Calculated properties

| Crystal | Symmetry | Case | expt. | Method | Remark | Result |
|---|---|---|---|---|---|---|
| GeMoW | No. 119 | - | - | GGA-PBEsol | - | resistivity times mean free path, ρλ (along c) 9.163 10⁻¹⁶ Ω m² |
| GaAl2Sb3 | I-4m2 | - | - | GGA-PBEsol | - | volume 29.1 Å³ per atom |
| antiperovskite CNi₃Zn | - | - | - | revPBE | - | volume 10.9 Å³ per atom |
| PdTe₂ | No. 164 | -2.4% (0001) biaxial strain | PdTe2 (P-3m1): plasma energy 4.5 eV (roughly, in the basal plane, at a low temperature, from the optical conductivity's spectral weight, on a single crystal); unstrained PdTe2 (P-3m1): plasma energy 4.5 eV (in the basal plane, 10 K, infrared reflectivity) | GGA-PBEsol | - | density of states within about 0.2 eV of the Fermi level 0.487 states/eV per atom; mean Fermi velocity 6.949 10⁵ m/s; Drude plasma energy (mean over directions) 5.976 eV; Drude plasma energy (in the basal plane) 6.081 eV; Drude plasma energy (along c) 5.761 eV; resistivity times mean free path, ρλ (mean over directions) 12.14 10⁻¹⁶ Ω m² |
| ordered ZnSe₀.₅Te₀.₅ | No. 115 | - | - | GGA-PBEsol | - | hole mass (harmonic mean over directions) 0.188 m_e |
| rock-salt BaTe | - | - | bulk modulus 35.8 GPa | GGA-PBEsol | - | bulk modulus 32 GPa |
| AgNi₂Sn | No. 225 | - | - | r²SCAN | - | formation energy -0.01 eV per atom |
| MgO | Fm-3m | -3.6% biaxial strain in the (111) plane | unstrained MgO (Fm-3m): band gap 7.8 eV | HSE | - | calculated band gap 6.91 eV |
| rock-salt ClCs | - | - | ClCs (ClCs type, Pm-3m): band gap 8.3 eV (mostly low-temperature values) | GW (G₀W₀@PBE) | - | calculated smallest direct gap 7.652 eV |
| Al3GaAs4 | P-43m | - | - | GGA-PBEsol | - | volume 22.9 Å³ per atom |
| L11 CuPt | No. 166 | - | - | GGA-PBE | doubtful | density of states within about 0.2 eV of the Fermi level 0.441 states/eV per atom |
| CNRuTi | No. 156 | - | - | GGA-PBE | - | density of states within about 0.2 eV of the Fermi level 0.468 states/eV per atom; mean Fermi velocity 2.981 10⁵ m/s |
| NaCl-type BrNa | - | - | band gap 7.1 eV | GW (G₀W₀@PBE) | - | calculated band gap 6.76 eV |
| CrB-type BNi | - | +3% (001) biaxial strain | - | r²SCAN | - | density of states within about 0.2 eV of the Fermi level 0.285 states/eV per atom; mean Fermi velocity 4.614 10⁵ m/s; Drude plasma energy (mean over directions) 4.985 eV; resistivity times mean free path, ρλ (mean over directions) 10.82 10⁻¹⁶ Ω m²; energy relative to the unstrained cell 19.42 meV/atom; mean in-plane stress, positive in tension 12.57 GPa |
| MoNTi | No. 119 | - | - | r²SCAN+SOC | - | density of states within about 0.2 eV of the Fermi level 0.464 states/eV per atom |
| β-brass (CuZn) | No. 221 | +1% (111) biaxial strain | - | r²SCAN | without LO-TO splitting | highest zone-center phonon 212 cm⁻¹ |